Calculations on Li4BaAs2 (lithium barium arsenide) (R-3m) with optB88-vdW yield a theoretical largest energy gap near the Fermi level of 0.693 eV and a theoretical E_gap (HOMO-LUMO) of 0.693 eV.
With r²SCAN, we obtain for Mn2FeMoO6 (manganese iron molybdenum oxide) (R3) (remark: doubtful) a density of electronic states g(E) within roughly 0.4 eV on either side of the Fermi level of 0.340 states/eV per atom, a spin polarization near the Fermi level of -48.18 % and a maximum local spin moment of 4.022 Bohr magnetons. As measured, it has an ordered moment of 4 μB (for Mn, 10 K, powder neutron diffraction).
Calculations on neutral iron on the gallium site in Fe-Ga-Al compound FeGaAl (I4mm) (27-atom cell, μi = μi(pure element)) with r2SCAN+rVV10 (remark: doubtful: the cell, or its vacuum, may be too small for this result) yield an E_form of 0.6 eV.
Calculations on a (111) slab of cubic Mg2Si (film thickness 14.6 Å) with HSE06@PBE yield a theoretical lowest direct bandgap of 1.760 eV. As measured, bulk Mg2Si (antifluorite, Fm-3m) has a smallest direct gap of 2.27 eV (E0 transition at k = 0, tentative assignment, electroreflectance).
With PBEsol, we obtain for Cs2AgCoI6 (cesium silver cobalt iodide) (P-3m1) a mean atomic volume of 38 Å^3/atom.
With PBEsol, we obtain for a (001) slab of Fe-Ir compound Fe2Ir (Cmcm) (film thickness 10.1 Å) (remark: not the ground state; doubtful) a density of electronic states g(E) within roughly 0.2 eV on either side of the Fermi level of 1.198 states/eV per atom, a spin polarization near the Fermi level of -9.03 % and a maximum local spin moment of 2.402 Bohr magnetons.
With LDA, we obtain for a lithium-for-germanium substitution in A15 Nb3Ge (Pm-3n) (doped with 25% lithium) (remark: doubtful: the average over energy may be far from the value at the Fermi level itself, and can even change the other way) a density of electronic states g(E) within roughly 0.4 eV on either side of the Fermi level of 1.143 states/eV per atom.
Calculations on the (100) surface of ScRu4Sn3 (I4/mmm) (6.7 Å film) with HSE06 yield a density of electronic states g(E) within roughly 0.2 eV on either side of the Fermi level of 0.396 states/eV per atom.
With LDA, we obtain for a scandium-for-chromium substitution (12-fold site) in Cr23C6 (chromium carbide) (Fm-3m) (1/23 substitution) a density of electronic states g(E) within roughly 0.4 eV on either side of the Fermi level of 0.844 states/eV per atom.
With PBEsol, we obtain for a (110) slab of Ta2Nb2CrN5 (tantalum niobium chromium nitride) (I4mm) (film thickness 8.6 Å) (remark: not the ground state) a total magnetic moment per atom of 0.2 μB/atom.
Calculations on a (10-10) slab of TiMnGaC (titanium manganese gallium carbide) (P63mc) (film thickness 7.7 Å) with PBEsol yield a specific surface energy of 2.7 J/m².
With r2SCAN+SOC, we obtain for SrIn2I4 (strontium indium iodide) (C2/m) a theoretical lowest direct bandgap of 2.713 eV.
Calculations on W3SeS5 (Cm) with r2SCAN+D3(BJ) yield a formation energy from the elements of -0.9 eV per atom.
Calculations on a calcium-for-zinc substitution in rock salt ZnO (Fm-3m) (1/27 substitution) with mBEEF (remark: doubtful: it includes the strain energy of another functional's geometry) yield a substitutional energy of -3.1 eV.
With PBEsol, we obtain for a (010) slab of double perovskite Y2CoMnO6 (film thickness 8.3 Å) (remark: doubtful) a specific surface energy of 1.3 J/m².
Calculations on the (100) surface of Ta3Ni4 (I4/mmm) (7.8 Å film) with r²SCAN yield a work function φ of 4.1 eV.
Calculations on Mg2PtGaO6 (magnesium platinum gallium oxide) (R3) with optB88-vdW yield a density of electronic states g(E) within roughly 0.4 eV on either side of the Fermi level of 0.446 states/eV per atom.
Calculations on a two-dimensional crystal of Li2RuBr6 (lithium ruthenium bromide) (P-31m) (1-layer) with rVV10 yield a theoretical band gap Eg of 0.0 eV.
Calculations on Ba2AuN (barium gold nitride) (R-3m) with r2SCAN+D4 yield a mean atomic volume of 28 Å^3/atom.
With PET-OMAD-S (machine-learned potential), we obtain for neutral gold on the palladium site in Pd3AuP8 (palladium gold phosphide) (R-3) (24-atom cell, μi = μi(pure element)) an E_form of 1.2 eV.
With r²SCAN, we obtain for a bismuth-for-tin substitution in Al2SnWO8 (aluminum tin tungsten oxide) (Cm) (1/4 substitution) a net spin magnetic moment per cell of 1 Bohr magnetons and a maximum local spin moment of 0.193 Bohr magnetons.
Calculations on a bromine-for-sulfur substitution (site 4 of 4) in ZrSn3S8 (zirconium tin sulfide) (P-3m1) (1/24 substitution) with HSE06+D3(BJ) (remark: doubtful) yield a theoretical largest energy gap near the Fermi level of 1.596 eV, a net spin magnetic moment per cell of 0.500 Bohr magnetons and a maximum local spin moment of 0.061 Bohr magnetons.
Calculations on a neutral interstitial copper atom in Ga3Al3P4As2 (P-4m2) (periodic cell with 24 atoms) with r²SCAN yield a largest displacement of a host atom of 0.128 Å.
With HSE06, we obtain for an iridium-for-tantalum substitution in orthorhombic LaTaO4 (1/4 substitution) an a-axis lattice constant of 3.917 Å, a length of lattice vector b of 14.72 Å, a length of lattice vector c of 5.601 Å, an average bond length at the dopant site (6 nearest neighbors) of 1.955 Å and a relative change in volume per atom of -1.799 %.
Calculations on a neutral Ge vacancy (next to 4 Sn) in SnGe3Si (P1) (30-atom cell) with HSE06 yield a density of electronic states g(E) within roughly 0.4 eV on either side of the Fermi level of 0.182 states/eV per atom.
Calculations on the (110) surface of La2PdZn (P21/m) (10.6 Å film) with BLYP (remark: doubtful: it includes the strain energy of another functional's geometry) yield a specific surface energy of 0.7 J/m².
Calculations on the Co-Ni-Cu compound Co3NiCu3 (Imm2) with r²SCAN yield a mean atomic volume of 11 Å^3/atom.
With rVV10, we obtain for a sulfur-for-bromine substitution in BaH5O3Br (P4/nmm) (1/4 substitution) a net spin magnetic moment per cell of 1 Bohr magnetons and a maximum local spin moment of 0.832 Bohr magnetons.
With SevenNet-0 (machine-learned potential), we obtain for Y2SiSe (R-3m) a mean atomic volume of 25 Å^3/atom.
With HSE06, we obtain for a (100) slab of Hf-V-Ga compound HfVGa (P4/nmm) (film thickness 5.5 Å) a density of electronic states g(E) within roughly 0.2 eV on either side of the Fermi level of 0.692 states/eV per atom.
With r²SCAN, we obtain for the Y-Sc-Ti-Pt compound YSc2Ti3Pt3 (Amm2) an average distance d_avg from Y to the 15 nearest atoms of 3.238 Å.
Calculations on the Co-Cu-Al compound Co2CuAl3 (P4/mmm) with MACE-MPA-0 (machine-learned potential) yield a mean atomic volume of 12 Å^3/atom.